Calculated properties

| Formula | Symmetry | Case | Method | Remark | Result | experimental value |
|---|---|---|---|---|---|---|
| Pb$_{6}$S$_{3}$SeTe$_{2}$ | C2/m, #12 | - | rev-vdW-DF2 | - | computed band gap 0.5 eV | - |
| Ti$_{2}$MoAlC$_{2}$ | P6$_{3}$mc, #186 | - | PBE | - | density of states within about 0.4 eV of the Fermi level 0.358 states/eV per atom | - |
| Hf$_{3}$Zr$_{2}$S$_{3}$Se$_{7}$ | P3m1, #156 | -1.5% (0001) biaxial strain | rVV10 | - | volume 24 Å³ per atom | - |
| SrRuO$_{3}$ | I4/mcm, #140 | uniaxially strained by +2% along [001] | PET-OMat-S (machine-learned potential) | - | volume 12 Å³ per atom | unstrained SrRuO3 (Pnma): volume 12.08 Å³/atom (diffraction) |
| Al4PAs3 | Cm | Cm order with 46% unlike pairs | HSE06@PBE | - | computed band gap 2.0 eV | - |
| TaHfC$_{2}$ | P-3m1, #164 | - | PBEsol | - | volume 12 Å³ per atom | - |
| SnGeSSe | Pmc2$_{1}$, #26 | uniaxial strain ∥ [001]: +1.5%, transverse dimensions constant | LDA | - | computed band gap 0.5 eV | - |
| rhombohedral BaTiO$_{3}$ | - | - | AM05 | - | mean electron mass 1.22 electron masses | BaTiO3 (P4mm): electron mass 6.5 m_e |
| Pb$_{2}$BiTaO$_{6}$ | P4/mmm, #123 | - | PBEsol | - | volume 15 Å³ per atom | - |
| NbC | F-43m, #216 | - | PET-OMAD-S (machine-learned potential) | - | bulk modulus 206 GPa | NbC (Fm-3m): bulk modulus 296 GPa |
| PtPdNi$_{2}$Ge$_{4}$ | Pm, #6 | - | WC | doubtful: the average over energy may be far from the value at the Fermi level itself, and can even change the other way | density of states within about 0.2 eV of the Fermi level 0.351 states/eV per atom | - |
| WSeTe | P-6m2 | - | PET-OMat-S+D3(BJ) (machine-learned potential) | - | energy relative to the P63mc order 0.379 meV/atom | - |